Computed values

We ran r2SCAN on Ir1 Sn1 Y1 (P-62m) and found that its V/N is 21.1 Å3/atom.
We ran r2SCAN+U on Cu1 Ir1 O5 Sr1 (C2/c) and found that its V/N is 12.7 Å3/atom.
We ran r2SCAN on Al1 K1 Na2 O3 (Pnma) and found that its V/N is 13.8 Å3/atom.
We ran r2SCAN+rVV10 on Ga4 Na1 Nd1 Se8 (Fddd) and found that its V/N is 25.1 Å3/atom. Experiment gives Ga4 Na1 Nd1 Se8 (Fddd) a volume of 25.09 Å³/atom (293 K, diffraction).
When Ag1 La1 Pd2 (Pmmn) is calculated with r2SCAN, the V/N is 20.5 Å3/atom.
When Cs1 Li1 Se3 Ti1 (Cmcm) is calculated with r2SCAN+rVV10, the V/N is 26.9 Å3/atom.
When Al1 Li4 O6 Os1 (C2) is calculated with r2SCAN, the V/N is 8.6 Å3/atom.
We ran r2SCAN on As2 Er1 Ni4 (P4$_2$/mnm) and found that its V/N is 13.7 Å3/atom. Measurements on it find a volume of 13.98 Å³/atom (diffraction).
When Pb1 U1 (I4$_1$/amd) is calculated with r2SCAN, the V/N is 29.4 Å3/atom. When Pb1 U1 (I41/amd) is measured, the volume is 27.57 Å³/atom (diffraction).
When Ag2 Cu1 F5 (Pbam) is calculated with r2SCAN, the V/N is 12.2 Å3/atom.
We ran r2SCAN+rVV10 on Cs3 Er3 S8 U1 (R-3m) and found that its V/N is 29.8 Å3/atom.
We ran r2SCAN+rVV10 on Ag1 Bi1 Mg1 (F-43m) and found that its V/N is 24.4 Å3/atom.